compound  space group  case  experimental value  functional  remark  result
KLaTi₂O₆  Fm3̄m  -  -  mBJ  doubtful  hole effective mass (harmonic mean over directions) 1.460 m0
Ga4AlAs5  I-4  -  -  r2SCAN+rVV10  -  hole effective mass (harmonic mean over directions) 0.144 m0
ordered Ta₀.₅Nb₀.₅P  P6̄m2  at p = 16 GPa  -  r2SCAN+rVV10  -  wavenumber of the lowest-lying optical phonon at the Brillouin zone centre (negative if imaginary) 205.3 cm^-1
TiSe  Pnma  ε_[100] = +2.4%, uniaxial  unstrained TiSe (Pnma): volume 17.56 Å³/atom (diffraction)  SevenNet-0 (machine-learned potential)  -  volume per atom 17.6 Å3/atom
Pt3Pd  Cmmm  +1% uniaxial strain along [100]  -  DFT (PBEsol)  -  lattice parameter a 5.593 Å; unit-cell edge length b 7.761 Å; c 2.751 Å; volumetric mass density 19.24 g/cc; average nearest-neighbor distance ⟨d_NN⟩ 2.751 Å; d_min(Pd–first shell) 2.751 Å
Ru₂CoNiAl₄  Cmmm  -3% (001) biaxial strain  -  r2SCAN meta-GGA  -  maximum first-shell Al–neighbour separation r_max 3.028 Å; ε_zz (z normal to the (001) plane) 2.820 %
Ag₄Bi  Ccce  at p = 1 GPa  -  r2SCAN meta-GGA  -  DOS within ~0.2 eV of E_F 0.299 states/eV per atom
CSi₂N₄  P2₁/m  ε_[010] = -1%, uniaxial  -  MACE-MPA-0 (machine-learned potential)  without LO-TO splitting  highest-frequency Γ mode without LO–TO splitting 948 cm^-1
Ge3C  P-3m1  -  -  DFT-LDA  -  volume per atom 17.9 Å3/atom
RuFe6  C2/m  +3% uniaxial strain along [010], other dimensions held  -  DFT-LDA  -  net magnetic moment μ 2.06 μB per atom
Ga2AlAs2P  I-4m2  -  -  GW (G0W0 from PBE)  -  calculated smallest valence-to-conduction band gap at the same k-point 1.904 eV
Ba2ZrTiO6  Fm-3m  -  -  PET-OMAD-S (machine-learned potential)  -  energy per atom referenced to the P4mm structure -1.30 meV/atom
ordered GaP₀.₅As₀.₅  F4̄3m  -  -  vdW-DF-cx  doubtful: it includes the strain energy of another functional's geometry  heat of formation -0.34 eV per atom
Mn6SSe4Te  P3m1  -  -  HSE06 hybrid DFT  -  largest local magnetic moment (spin contribution) 4.530 μB
Sn₂AsBr  Amm2  ε_[100] = +1.5%, uniaxial  -  DFT-LDA  -  volume per atom 26.2 Å3/atom
PbSnSTe  Pmm2  -1% (001) biaxial strain  -  DFT (PBE)  -  energy difference ΔE with respect to the unstrained lattice 1.630 meV/atom; mean biaxial stress (tension positive) -0.838 GPa